Computed values

With PBEsol, we obtain for Tl₈C₄Te₂SeS (R3m) (-2% isotropic strain within the (112̄0) plane) a lattice constant a of 3.978 Å, a lattice constant c of 83.88 Å, a density of 8.722 g/cm³, a mean distance to the nearest neighbour of 2.386 Å, a shortest distance from S to its first shell of neighbours of 2.621 Å and a longest distance from S to its first shell of neighbours of 2.754 Å.
Calculations on TiBiFe2O6 (R3) with PBEsol (remark: not the ground state) yield a lattice constant a of 5.292 Å, a lattice constant c of 14.19 Å, a density of 6.728 g/cm³, a mean distance to the nearest neighbour of 1.977 Å and a shortest distance from Fe to its first shell of neighbours of 1.944 Å.
Calculations on NbWS₄ (Cm) (ε_[010] = -1.5%, uniaxial) with r2SCAN+D3(BJ) yield a lattice constant a of 12.24 Å, a lattice constant b of 3.206 Å, a lattice constant c of 5.672 Å, a density of 6.122 g/cm³, a mean distance to the nearest neighbour of 2.415 Å and a shortest distance from S to its first shell of neighbours of 2.409 Å.
With PBEsol, we obtain for MoCoSi (F4̄3m) a lattice constant a of 5.491 Å, a density of 7.342 g/cm³ and a mean distance to the nearest neighbour of 2.377 Å.
Calculations on Si₂N₂O (disilicon dinitride oxide) (Cmc2₁) with PBE yield a lattice constant a of 8.966 Å, a lattice constant b of 5.549 Å, a lattice constant c of 4.898 Å, a density of 2.731 g/cm³, a mean distance to the nearest neighbour of 1.677 Å and a shortest distance from Si to its first shell of neighbours of 1.639 Å. In experiments on it, a = 8.843, b = 5.473, c = 4.835 Å (on the paper's own axes) and the density is 2.84 g/cm³ (sinoite, calculated density).
Calculations on ordered Ga₀.₂₅Al₀.₇₅N (Pm) with PBEsol yield a lattice constant a of 5.418 Å, a lattice constant b of 3.130 Å, a lattice constant c of 10.08 Å, a density of 4.014 g/cm³, a mean distance to the nearest neighbour of 1.897 Å and a β of the conventional cell of 90.00 °.
Calculations on La₄AgAuCu₂Se₈ (P2) (ε_[010] = +1.5%, uniaxial) with PBEsol yield a lattice constant a of 7.565 Å, a lattice constant b of 6.531 Å, a lattice constant c of 7.617 Å, a density of 7.145 g/cm³, a mean distance to the nearest neighbour of 2.598 Å and a shortest distance from Cu to its first shell of neighbours of 2.396 Å.
With rev-vdW-DF2, we obtain for FePS₃ (iron phosphorus trisulfide) (C2/m) (+2.4% isotropic strain within the (001) plane) (remark: not the ground state) a lattice constant a of 5.993 Å, a lattice constant b of 10.55 Å, a lattice constant c of 6.479 Å, a density of 3.119 g/cm³, a mean distance to the nearest neighbour of 2.136 Å and a shortest distance from S to its first shell of neighbours of 2.048 Å. Experiment gives FePS3 (C2/m) a = 5.958, b = 10.31, c = 6.73 Å (powder X-ray diffraction, on the paper's own axes). Experiment gives unstrained FePS3 (C2/m) a density of 3.1 g/cm³ (X-ray density, X-ray diffraction).
Calculations on NiPdGeSi (Pm) (-1% isotropic strain within the (100) plane) with PBEsol yield a lattice constant a of 5.504 Å, a lattice constant b of 3.418 Å, a lattice constant c of 5.857 Å, a density of 8.013 g/cm³, a mean distance to the nearest neighbour of 2.362 Å and a shortest distance from Ni to its first shell of neighbours of 2.363 Å.
With PBEsol, we obtain for GdYTe₂ (P6̄m2) (+1.2% isotropic strain within the (112̄0) plane) a lattice constant a of 4.087 Å, a lattice constant c of 8.153 Å, a density of 7.137 g/cm³, a mean distance to the nearest neighbour of 3.097 Å, a shortest distance from Te to its first shell of neighbours of 3.089 Å and a longest distance from Te to its first shell of neighbours of 3.131 Å.
Calculations on HfZr2Ti2N5 (Immm) (-0.5% biaxial strain in the (001) plane) with PBEsol yield a lattice constant a of 3.105 Å, a lattice constant b of 4.403 Å, a lattice constant c of 15.70 Å, a density of 8.151 g/cm³, a mean distance to the nearest neighbour of 2.179 Å and a shortest distance from Hf to its first shell of neighbours of 2.183 Å.
With PBEsol, we obtain for In₅AlN₆ (Cm) a lattice constant a of 12.74 Å, a lattice constant b of 3.456 Å, a lattice constant c of 8.214 Å, a density of 6.508 g/cm³, a mean distance to the nearest neighbour of 2.063 Å and a β of the conventional cell of 104.9 °.